Compound	Symmetry	Case	Method	Remark	Electron work function [eV]	expt.
NiFe(10$\bar{1}$0) surface	R$\bar{3}$m, No. 166	thickness t = 4.4 Å	GGA-PBE	-	4.57	-
CoNiAl$_5$(010) surface	Cm, No. 8	thickness t = 4.2 Å	GGA-PBEsol	-	4.30	-
Ti	P6/mmm	(0001) surface, 13.0 Å film	GGA-PBE	-	3.69	Ti (P63/mmc): work function 4.6 eV ((0001) face)
1T-tantalum(IV) sulfide	-	ultrathin sheet, layer count 1	GGA-PBEsol	-	5.10	TaS2 (P-3m1): work function 5.2 eV
ScZrGa2	Pmmm	(110) surface, 4.8 Å film	GGA-PBEsol	-	3.95	-
VRuN(100) surface	I$\bar{4}$m2, No. 119	thickness t = 4.0 Å	GGA-PBE	-	4.23	-
rock-salt zinc(II) oxide(110) surface	-	thickness t = 10.7 Å	GGA-PBE	-	5.12	ZnO (wurtzite, P63mc): work function 4.5 eV (nominal, varies with doping and surface)
HfTiGe$_2$Si$_2$(100) surface	C2, No. 5	thickness t = 4.4 Å	GGA-PBE	-	4.21	-
C14 TaMn$_2$(10$\bar{1}$0) surface	-	thickness t = 12.3 Å	r²SCAN	doubtful	4.34	-
CoVP$_2$(11$\bar{2}$0) surface	P6$_3$/mmc, No. 194	thickness t = 6.6 Å	GGA-PBE	-	5.19	-
face-centered cubic gold(111) surface	-	thickness t = 7.2 Å	GGA-PBE	-	5.18	work function 5.3 eV (single crystal, (111) face)
PtSn4	Ccce	(001) surface, 6.4 Å film	r²SCAN	doubtful	4.29	PtSn4 (orthorhombic PtSn4, Ccce): work function 4.7 eV (film, (010) face, photoemission secondary electron cut-off)
AgAl(10$\bar{1}$1) surface	R$\bar{3}$m, No. 166	thickness t = 5.1 Å	PW91	-	4.12	-
Ga3SbS4	I4/mmm	(100) surface, 13.7 Å film	LDA	-	4.55	-
ThCr2Si2-type BaPd$_2$As$_2$(100) surface	-	thickness t = 4.5 Å	LDA	-	3.39	-
TaNbAsP(010) surface	Imm2, No. 44	thickness t = 8.5 Å	GGA-PBEsol	-	4.68	-
Nb2CN	Imm2	(100) surface, 7.5 Å film	GGA-PBE	-	3.97	-
CsSi (cesium monosilicide)	Cmcm, No. 63	(001)-oriented surface, thickness t = 9.7 Å	SCAN	-	1.80	-
HfZr$_2$CN$_2$(010) surface	Imm2, No. 44	thickness t = 4.6 Å	GGA-PBE	-	2.41	-
NbC	F-43m	(110) surface, 6.8 Å film	GGA-PBEsol	-	4.00	NbC (Fm-3m): work function 4.02 eV (298 K)
LaTe$_2$ (lanthanum ditelluride)	Pma2, No. 28	(100)-oriented surface, thickness t = 20.3 Å	BLYP	-	4.19	-
WMo3	R-3m	(0001) surface, 5.5 Å film	r²SCAN	-	4.07	-
TiAu	-	(110) slab, roughly 7 Å in thickness, outermost Au sites occupied by Pt	r²SCAN	doubtful	4.13	-
TaWO$_4$(010) surface	Cmmm, No. 65	thickness t = 3.6 Å	GGA-PBE	-	5.05	-
α-tantalum hemicarbide(10$\bar{1}$0) surface	P$\bar{3}$m1, No. 164	thickness t = 13.4 Å	GGA-PBEsol	-	3.71	-
TiNbO$_4$(100) surface	Cmmm, No. 65	thickness t = 6.6 Å	GGA-PBEsol	-	4.72	-
HfTaSi(010) surface	Ima2, No. 46	thickness t = 12.6 Å	r²SCAN	-	3.47	-
L12 HfRh$_3$(111) surface	-	thickness t = 4.5 Å	r²SCAN	-	4.52	-
Sc$_3$RuC$_4$(100) surface	Immm, No. 71	thickness t = 6.6 Å	LDA	-	2.99	-
FeRh (iron rhodium)	-	(110) slab, ~10 Å thick	LDA	-	4.98	-
WP$_2$ (tungsten diphosphide)	C2/m, No. 12	(100)-oriented surface, thickness t = 3.7 Å	PW91	-	4.57	-
NiSi (nickel monosilicide)	-	(001) slab, roughly 8 Å in thickness, outermost Ni sites occupied by Pt	GGA-PBE	-	4.72	-